{"compound": "B20 iron germanide", "method": "r²SCAN", "bulk modulus B [GPa]": 106, "experimental value": "bulk modulus = 135 GPa (cubic B20, 230 K, high-pressure synchrotron powder diffraction)"}
{"compound": "rhombohedral Cd3In2S6", "space_group": "R3, No. 146", "method": "r2SCAN+rVV10", "theoretical bandgap [eV]": 1.67}
{"compound": "W6Fe7", "space_group": "R-3m", "method": "r²SCAN", "largest local moment [μB]": 2.63, "magnetization [T]": 0.00, "modulus of the electron spin polarization P(EF) [%]": 0.00, "energy of the lowest non-ferromagnetic order relative to the ferromagnetic state [meV per magnetic atom]": -10}
{"compound": "BaSr4O5", "space_group": "C2/m", "method": "r2SCANh", "ΔEf [eV/atom]": -2.91}